Calculated properties

CsRbIn2BrCl5 (Imm2)
functional: GGA-PBEsol
volumetric mass density: 3.542 g/cm^3
average distance from each atom to its closest neighbor: 2.800 Å
lattice constant a: 7.610 Å
lattice parameter b: 7.768 Å
unit-cell edge length c: 11.18 Å
average In-site bond length (6 nearest neighbors): 2.747 Å

half-Heusler FeTaSb
functional: GGA-PBE
volumetric mass density: 11.29 g/cm^3
average distance from each atom to its closest neighbor: 2.577 Å
lattice constant a: 5.952 Å
average Ta-site bond length (4 nearest neighbors): 2.577 Å
observed: a = 5.938 Å (cubic half-Heusler, ceramic, powder XRD)

Cr2CGe MAX phase
functional: GGA-PBE
volumetric mass density: 6.989 g/cm^3
average distance from each atom to its closest neighbor: 2.136 Å
lattice constant a: 2.934 Å
unit-cell edge length c: 12.03 Å
average Cr-site bond length (3 nearest neighbors): 1.979 Å
observed: density = 6.86 g/cm³ (H-phase, x-ray density), a = 2.95 Å (powder, X-ray diffraction)

BAlNSb (P3m1, no. 156), at 4 GPa
functional: GGA-PBEsol
volumetric mass density: 5.130 g/cm^3
average distance from each atom to its closest neighbor: 1.978 Å
average distance from the N site to its first coordination shell: 1.865 Å